rock-salt KCl in Fm-3m, at 3 GPa / r²SCAN / calculated band gap 6.28 eV [measured: KCl (Fm-3m) at ambient pressure: band gap 8.7 eV (single crystal, direct)]
WSeTe in P63mc, +1.5% biaxial strain in the (0001) plane / r2SCAN+D3(BJ) / energy relative to the unstrained cell 6.104 meV/atom / mean in-plane stress, positive in tension 2.795 GPa
HfZr5Ti4Si6 in #38, +1% (001) biaxial strain / PET-OMAD-S (machine-learned potential) / energy relative to the unstrained cell 2.481 meV/atom / mean in-plane stress, positive in tension 2.299 GPa
Li3Fe3PdO8 in #166 / r²SCAN / energy of formation -1.63 eV per atom
Ga3PAs2 in P3m1 / PBEsol+D3(BJ) / calculated smallest direct gap 0.971 eV
MnPt6Si in P4/mmm / PBEsol (remark: not the ground state) / net moment 0.00 μB per atom
beta-tungsten monocarbide, -1.5% (110) biaxial strain / r2SCAN+D3(BJ)-ATM+SOC / volume 10.2 Å³ per atom [measured: unstrained WC (P-6m2): volume 10.32 Å³/atom (diffraction)]
PtMoSe3Te, 2D sheet / HSE06@PBE (remark: doubtful) / electron affinity 4.87 eV
CrFeO3 in #155 / r²SCAN (remark: doubtful: it includes the strain energy of another functional's geometry) / energy of formation -2.05 eV per atom
InTe3 in #160 / PBEsol / density of states within about 0.2 eV of the Fermi level 0.611 states/eV per atom / mean Fermi velocity 5.674 10⁵ m/s
Al5GaN6 in #123 / PET-OMAD-S (machine-learned potential) (remark: without LO-TO splitting) / top optical phonon 815 cm⁻¹
GaGe2SbTe5 in #156, +0.75% (0001) biaxial strain / PBE+rVV10L (remark: doubtful) / density of states within about 0.2 eV of the Fermi level 0.290 states/eV per atom